Computed values

According to DFT (PBE), the (10-10) surface of ZrN (P63/mmc) (11.0 Å film) has an electronic DOS in a window of about ±0.2 eV centered on the Fermi energy of 0.378 states/eV per atom.
According to PW91, B27 BFe has an electronic DOS in a window of about ±0.2 eV centered on the Fermi energy of 0.818 states/eV per atom, a spin polarization around the Fermi energy of -75.07 % and a largest local magnetic moment (spin contribution) of 1.194 μ_B. In experiments on it, the ordered moment is 1.1 μB (for Fe, 4 K, magnetisation).
According to DFT (PBE), CNNbTa (P3m1) has an electronic DOS in a window of about ±0.2 eV centered on the Fermi energy of 0.523 states/eV per atom and a ⟨v_F⟩ of 3.644 10⁵ m/s.
At the RPBE level, the AsCoCuGa(010) surface (Pmn2_1) (11.5-Å-thick slab) shows an electronic DOS in a window of about ±0.2 eV centered on the Fermi energy of 0.628 states/eV per atom.
At the PBE+D2 level, the (11-20) surface of RhCo (R-3m) (7.8 Å film) shows an electronic DOS in a window of about ±0.2 eV centered on the Fermi energy of 1.426 states/eV per atom, a spin polarization around the Fermi energy of -24.76 % and a largest local magnetic moment (spin contribution) of 2.008 μ_B.
According to DFT (PBE), Ge4MnNb (C2/m) has an electronic DOS in a window of about ±0.2 eV centered on the Fermi energy of 0.466 states/eV per atom, a spin polarization around the Fermi energy of 10.19 % and a largest local magnetic moment (spin contribution) of 1.932 μ_B.
At the DFT (PBE) level, the Al4Ti(11-20) surface (R-3m) (8.8-Å-thick slab) shows an electronic DOS in a window of about ±0.2 eV centered on the Fermi energy of 0.717 states/eV per atom.
At the DFT (PBEsol) level, the (100) surface of LuOs2Si2 (I4/mmm) (6.2 Å film) shows an electronic DOS in a window of about ±0.2 eV centered on the Fermi energy of 0.767 states/eV per atom.
According to DFT (PBE), the MoW2(10-10) surface (P-3m1) (15.4-Å-thick slab) has an electronic DOS in a window of about ±0.2 eV centered on the Fermi energy of 0.586 states/eV per atom.
According to DFT (PBE), a thin film exposing the (0001) face of Ge2Ta (~9 Å thick) has an electronic DOS in a window of about ±0.2 eV centered on the Fermi energy of 0.806 states/eV per atom.
At the DFT (PBEsol) level, CoFe3NiPd (Cm) shows an electronic DOS in a window of about ±0.2 eV centered on the Fermi energy of 0.836 states/eV per atom, a spin polarization around the Fermi energy of -56.60 % and a largest local magnetic moment (spin contribution) of 2.688 μ_B.
At the DFT (PBEsol) level, a thin film exposing the (100) face of GaPd2Sb (thickness t ≈ 7 Å (ordered-cell indices)) shows an electronic DOS in a window of about ±0.2 eV centered on the Fermi energy of 0.444 states/eV per atom.
According to WC, the (110) surface of WMoSi4 (Cmme) (7.8 Å film) has an electronic DOS in a window of about ±0.2 eV centered on the Fermi energy of 0.419 states/eV per atom.
According to DFT (PBE), the α-Co(0001) surface (6.0-Å-thick slab) has an electronic DOS in a window of about ±0.2 eV centered on the Fermi energy of 1.194 states/eV per atom, a spin polarization around the Fermi energy of -75.95 % and a largest local magnetic moment (spin contribution) of 1.824 μ_B.
According to RPBE, the (11-20) surface of ScTaC2 (R-3m) (9.5 Å film) has an electronic DOS in a window of about ±0.2 eV centered on the Fermi energy of 0.274 states/eV per atom.
At the DFT (PBE) level, C3NbTa2 (I4/mmm) shows an electronic DOS in a window of about ±0.2 eV centered on the Fermi energy of 0.277 states/eV per atom.